Simulation summary

| formula | space group | case | method | remark | cell volume per atom [Å3/atom] | measured |
|---|---|---|---|---|---|---|
| W5S6 | #163 | - | SevenNet-l3i5 (machine-learned potential) | - | 15.4 | - |
| Pb4SSe2Te | #74 | Imma configuration, 46% heteroatomic pairs | DFT-r2SCAN | - | 30.1 | - |
| CuInTe2 | #6 | - | r²SCAN+D3(BJ) | - | 28.2 | CuInTe2 (I-42d): volume = 29.33 Å³/atom (diffraction) |
| β-quartz SiO2 | - | - | PET-OMat-S (machine-learned potential) | - | 14.0 | volume = 13.23 Å³/atom (diffraction) |
| NbFeNi | #28 | - | SOGGA | - | 12.4 | - |
| Cs4Mg2Cd2Sb3P | #42 | 1.5 GPa | DFT-PBEsol | - | 31.6 | - |
| Lu2SSe2 | C2 | - | SevenNet-l3i5 (machine-learned potential) | - | 26.6 | - |
| Ti3Ir | #225 | - | r²SCAN+D3(BJ)-ATM | not the ground state | 15.5 | Ti3Ir (Pm-3n): volume = 15.71 Å³/atom (diffraction) |